First-principles data

formula  symmetry  case  experimental value  theory  result
AlCuIr  #12  at p = 8 GPa  -  r2SCAN  length of lattice vector a 8.600 Å; cell length b 4.165 Å; c 4.966 Å; ρ_calc 12.30 g/cc; mean nearest-neighbour distance 2.477 Å; smallest first-neighbour distance of iridium 2.479 Å
FeCaF4  #140  +2.4% biaxial strain parallel to (001)  -  PBEsol  length of lattice vector a 5.463 Å; c 10.37 Å; ρ_calc 3.688 g/cc; mean nearest-neighbour distance 2.052 Å; smallest first-neighbour distance of iron 1.992 Å; largest Fe–ligand distance in the first coordination shell 1.992 Å
triclinic V2NiO6  -  -  a = 4.789, b = 7.162, c = 8.816 Å (powder, X-ray diffraction, on the paper's own axes)  PBEsol  length of lattice vector a 4.743 Å; cell length b 7.057 Å; c 8.686 Å; ρ_calc 4.514 g/cc; mean nearest-neighbour distance 1.727 Å
AlCuPt2  #123  uniaxially strained by +2.4% along [001]  -  PBEsol  length of lattice vector a 3.910 Å; c 3.584 Å; ρ_calc 14.57 g/cc; mean nearest-neighbour distance 2.652 Å; smallest first-neighbour distance of copper 2.652 Å; largest Cu–ligand distance in the first coordination shell 2.765 Å
NbTa5N6  #146  at p = 9 GPa  -  PBEsol  length of lattice vector a 5.336 Å; c 18.08 Å; ρ_calc 12.08 g/cc; mean nearest-neighbour distance 1.952 Å; smallest first-neighbour distance of nitrogen 1.951 Å; largest N–ligand distance in the first coordination shell 2.091 Å
MoWS2Se2  #156  at p = 0.5 GPa  -  PBE+D3(BJ)  length of lattice vector a 3.207 Å; c 24.71 Å; ρ_calc 7.570 g/cc; mean nearest-neighbour distance 2.456 Å; smallest first-neighbour distance of tungsten 2.410 Å; largest W–ligand distance in the first coordination shell 2.530 Å
NbBGe2  #160  at p = 15 GPa  -  PBEsol  length of lattice vector a 3.088 Å; c 19.84 Å; ρ_calc 7.568 g/cc; mean nearest-neighbour distance 2.308 Å; smallest first-neighbour distance of boron 2.156 Å; largest B–ligand distance in the first coordination shell 2.234 Å
Bi  C2/m  -  Bi (R-3m): density = 9747 kg/m³  PBE  length of lattice vector a 7.024 Å; cell length b 6.134 Å; c 3.417 Å; ρ_calc 10.20 g/cc; mean nearest-neighbour distance 3.172 Å; β (conventional cell) 112.4 degrees
rhombohedral perovskite AlLaO3  -  -  a = 3.79 Å (rhombohedrally distorted perovskite, pseudo-cubic cell), density = 6.532 g/cm³ (perovskite, from unit-cell volume)  LDA  length of lattice vector a 5.309 Å; c 12.95 Å; ρ_calc 6.741 g/cc; mean nearest-neighbour distance 2.002 Å; smallest first-neighbour distance of oxygen 1.882 Å; largest O–ligand distance in the first coordination shell 1.882 Å
PtZrSi2  #31  +1.2% biaxial strain parallel to (010)  -  PBE  length of lattice vector a 4.140 Å; cell length b 5.751 Å; c 5.414 Å; ρ_calc 8.824 g/cc; mean nearest-neighbour distance 2.604 Å; smallest first-neighbour distance of zirconium 2.804 Å
θ-CuGa2  P4/mmm  +1.5% uniaxial strain along [110]  unstrained CuGa2 (P4/mmm): a = 2.83, c = 5.839 Å (diffraction)  PBE  length of lattice vector a 2.876 Å; c 5.846 Å; ρ_calc 6.972 g/cc; mean nearest-neighbour distance 2.561 Å; smallest first-neighbour distance of gallium 2.537 Å; largest Ga–ligand distance in the first coordination shell 2.876 Å
Ni9Mo2Ti  #160  uniaxially strained by +0.5% along [0001]  -  PBEsol  length of lattice vector a 5.009 Å; c 18.97 Å; ρ_calc 9.281 g/cc; mean nearest-neighbour distance 2.485 Å; smallest first-neighbour distance of nickel 2.453 Å; largest Ni–ligand distance in the first coordination shell 2.644 Å
Ni2PCl  #115  +1.6% biaxial strain parallel to (110)  -  PBE  length of lattice vector a 3.092 Å; c 6.694 Å; ρ_calc 4.774 g/cc; mean nearest-neighbour distance 2.224 Å; smallest first-neighbour distance of phosphorus 2.167 Å; largest P–ligand distance in the first coordination shell 2.167 Å
BeGeCTe  #24  -1.5% biaxial strain parallel to (010)  -  PBEsol  length of lattice vector a 4.834 Å; cell length b 5.055 Å; c 10.72 Å; ρ_calc 5.611 g/cc; mean nearest-neighbour distance 2.067 Å; smallest first-neighbour distance of tellurium 2.513 Å
Sn2SeTe  R-3m  at 3 GPa  -  PBEsol  length of lattice vector a 4.261 Å; c 20.70 Å; ρ_calc 6.797 g/cc; mean nearest-neighbour distance 2.971 Å; smallest first-neighbour distance of tellurium 3.076 Å; largest Te–ligand distance in the first coordination shell 3.076 Å
Al5Ag2Co  #164  uniaxially strained by -0.8% along [0001]  -  PBE  length of lattice vector a 2.873 Å; c 17.49 Å; ρ_calc 5.440 g/cc; mean nearest-neighbour distance 2.694 Å; smallest first-neighbour distance of aluminum 2.438 Å; largest Al–ligand distance in the first coordination shell 2.873 Å
SnTaSr2O6  #123  -  -  LDA  length of lattice vector a 5.736 Å; c 4.024 Å; ρ_calc 7.159 g/cc; mean nearest-neighbour distance 2.169 Å
Si2CGe  Pmn21  -1.5% biaxial strain in the (001) plane  -  PBE  length of lattice vector a 3.386 Å; cell length b 7.060 Å; c 4.963 Å; ρ_calc 3.942 g/cc; mean nearest-neighbour distance 2.019 Å; smallest first-neighbour distance of carbon 1.907 Å
ZrTi2N3  Immm  -  -  PBE  length of lattice vector a 3.094 Å; cell length b 4.392 Å; c 9.292 Å; ρ_calc 6.022 g/cc; mean nearest-neighbour distance 2.142 Å
SiC3  #187  -  -  PBE+D3(BJ)  length of lattice vector a 2.835 Å; c 7.090 Å; ρ_calc 2.157 g/cc; mean nearest-neighbour distance 1.637 Å
Ti2NbS6  #164  at p = 3 GPa  -  r²SCAN+rVV10  length of lattice vector a 3.361 Å; c 16.66 Å; ρ_calc 3.881 g/cc; mean nearest-neighbour distance 2.423 Å; average Ti-site bond length (6 nearest neighbors) 2.402 Å
GaIn3N4  #8  -  -  LDA  length of lattice vector a 12.57 Å; cell length b 3.412 Å; c 5.928 Å; ρ_calc 6.951 g/cc; mean nearest-neighbour distance 2.032 Å; β (conventional cell) 117.9 degrees
HgCd5Se6  #8  uniaxially strained by +1.2% along [100]  -  PBEsol  length of lattice vector a 16.13 Å; cell length b 4.303 Å; c 10.21 Å; ρ_calc 6.010 g/cc; mean nearest-neighbour distance 2.640 Å; smallest first-neighbour distance of selenium 2.637 Å
GaSc2N3  #164  -2.25% biaxial strain parallel to (0001)  -  PBE  length of lattice vector a 3.090 Å; c 7.664 Å; ρ_calc 5.285 g/cc; mean nearest-neighbour distance 2.183 Å; smallest first-neighbour distance of scandium 2.207 Å; largest Sc–ligand distance in the first coordination shell 2.224 Å